compound & symmetry & case & experimental value & theory & remark & result \\
\hline
Sr$_4$BiTe$_2$Br & #139 & neutral Br vacancy, 32-atom host supercell & - & HSE06 hybrid DFT & - & calculated widest band gap in the vicinity of the Fermi level 0.574 eV; calculated highest occupied to lowest unoccupied eigenvalue gap 0.574 eV; net magnetic moment of the simulation cell (spin only) 1 μB; maximum spin magnetic moment on a single atom 0.030 μB \\
CaPb$_2$Te$_3$ & #164 & - & - & r2SCAN meta-GGA & - & calculated widest band gap in the vicinity of the Fermi level 1.507 eV; calculated highest occupied to lowest unoccupied eigenvalue gap 1.507 eV \\
N$_5$S$_5$Cl & #15 & C incorporated on the N sublattice (site 1 of 3), 1-in-20 replacement & - & r2SCAN+D3(BJ) & - & calculated widest band gap in the vicinity of the Fermi level 1.024 eV; calculated highest occupied to lowest unoccupied eigenvalue gap 0.288 eV \\
BaOsTeO$_6$ & #149 & neutral O vacancy, 27-atom host supercell & - & HSE06 hybrid DFT & doubtful & calculated widest band gap in the vicinity of the Fermi level 0.847 eV \\
KGeO$_6$I & #149 & neutral native I interstitial, 54-atom host supercell & - & CAM-B3LYP & - & calculated widest band gap in the vicinity of the Fermi level 3.022 eV; calculated highest occupied to lowest unoccupied eigenvalue gap 1.502 eV; net magnetic moment of the simulation cell (spin only) 1 μB; maximum spin magnetic moment on a single atom 0.080 μB \\
tetragonal PtS & - & - & optical gap 0.8 eV (298 K) & HSE06 hybrid DFT & - & calculated widest band gap in the vicinity of the Fermi level 1.679 eV; calculated highest occupied to lowest unoccupied eigenvalue gap 1.679 eV \\
chalcopyrite MgSiP2 & I-42d & - & band gap 2.34 eV (chalcopyrite, UV-vis-NIR transmittance) & optB86b-vdW & - & calculated widest band gap in the vicinity of the Fermi level 1.332 eV; calculated highest occupied to lowest unoccupied eigenvalue gap 1.332 eV \\
Al4P2AsSb & I-4 & C substituting for P (site 1 of 2), 1 in 8 & - & HSE06 hybrid DFT & - & calculated widest band gap in the vicinity of the Fermi level 1.638 eV; calculated highest occupied to lowest unoccupied eigenvalue gap 0.000 eV \\
Al$_6$P$_2$As$_3$Sb & #156 & - & - & HSE06 hybrid DFT & - & calculated widest band gap in the vicinity of the Fermi level 1.125 eV; calculated highest occupied to lowest unoccupied eigenvalue gap 1.125 eV \\
C40 CrSi2 & P6222 & Cl substituting for Cr, 1 in 9 & undoped CrSi2 (P6222): band gap 0.35 eV & HSE06 hybrid DFT & - & calculated widest band gap in the vicinity of the Fermi level 0.218 eV; calculated highest occupied to lowest unoccupied eigenvalue gap 0.000 eV \\
GaPb5STe5 & P1 & far pair & - & vdW-DF2 & - & calculated widest band gap in the vicinity of the Fermi level 0.602 eV; calculated highest occupied to lowest unoccupied eigenvalue gap 0.602 eV \\
K3Ta2NbO9 & Cmmm & neutral F interstitial, 30-atom cell & - & DD-RSH-CAM & - & calculated widest band gap in the vicinity of the Fermi level 4.330 eV; calculated highest occupied to lowest unoccupied eigenvalue gap 4.330 eV; net magnetic moment of the simulation cell (spin only) 1 μB; maximum spin magnetic moment on a single atom 0.798 μB \\
K$_3$NaAu$_2$Bi$_2$ & #6 & - & - & HSE06 hybrid DFT & - & calculated widest band gap in the vicinity of the Fermi level 1.036 eV; calculated highest occupied to lowest unoccupied eigenvalue gap 1.036 eV \\
AlB$_5$N$_6$ & #5 & Ge incorporated on the B sublattice (site 2 of 3), 1-in-20 replacement & - & SOGGA & - & calculated widest band gap in the vicinity of the Fermi level 2.951 eV; calculated highest occupied to lowest unoccupied eigenvalue gap 0.000 eV \\
RbTlS$_5$ & #8 & neutral S vacancy (site 1 of 3), 28-atom host supercell & - & DD-RSH-CAM & - & calculated widest band gap in the vicinity of the Fermi level 3.512 eV; calculated highest occupied to lowest unoccupied eigenvalue gap 3.512 eV \\
tetradymite-type Bi2Te2Se & R-3m & I substituting for Se, 1 in 7 & undoped Bi2Te2Se (tetradymite, rhombohedral, R-3m): band gap 0.26 eV (powder, 300 K, diffuse reflectance FT-IR) & r2SCAN+D3(BJ) & - & calculated widest band gap in the vicinity of the Fermi level 0.462 eV; calculated highest occupied to lowest unoccupied eigenvalue gap 0.000 eV \\